| compound | space group | system | measured | theory | remark | result |
|---|---|---|---|---|---|---|
| zinc-blende CdS | F-43m | -0.5% biaxial strain parallel to (110) | unstrained CdS (hawleyite, F-43m): refractive index = 2.5 (at 589 nm); unstrained CdS (zincblende, F-43m): electronic permittivity = 5.27 | PBEsol | doubtful | average high-frequency dielectric constant 6.435; polarization-averaged long-wavelength refractive index 2.537 |
| SbTaO4 | Cmmm | - | - | PBEsol | doubtful | average high-frequency dielectric constant 9.301 |
| AlBNAs | P-6m2 | - | - | PBE+D3(BJ) | doubtful | average high-frequency dielectric constant 10.86; polarization-averaged long-wavelength refractive index 3.295 |
| AsBa2Br2Cs | P-6m2 | -0.75% biaxial strain parallel to (0001) | - | PBE | doubtful | average high-frequency dielectric constant 4.809 |
| C | Fd-3m | - | electronic permittivity = 5.7 (diamond, from n squared), refractive index = 2.42 (diamond, at 514.5 nm); C (graphite, P63/mmc): size of the birefringence = 0.5 (single crystal) | r²SCAN+D3(BJ)-ATM | - | average high-frequency dielectric constant 5.772; polarization-averaged long-wavelength refractive index 2.402; extraordinary minus ordinary refractive index 0.000 |
| chalcopyrite-type N2NaP | - | -0.8% biaxial strain parallel to (001) | - | LDA | - | average high-frequency dielectric constant 4.048; polarization-averaged long-wavelength refractive index 2.012; extraordinary minus ordinary refractive index -0.003 |
| zinc-blende SZn | - | - | electronic permittivity = 5.14 (zincblende), refractive index = 2.36 (cubic, polycrystal, at 600 nm, CVD, hot isostatically pressed, multispectral grade); SZn (wurtzite, P63mc): size of the birefringence = 0.004 (single crystal, at 1400 nm) | PBE | - | average high-frequency dielectric constant 5.926; polarization-averaged long-wavelength refractive index 2.434; extraordinary minus ordinary refractive index 0.000 |
| ordered CdSe0.5S0.5 | P63mc | - | CdSe0.5S0.5 (alloy, P63mc): refractive index = 2.35 (film, transmission) | PBEsol | doubtful | average high-frequency dielectric constant 7.472; polarization-averaged long-wavelength refractive index 2.733 |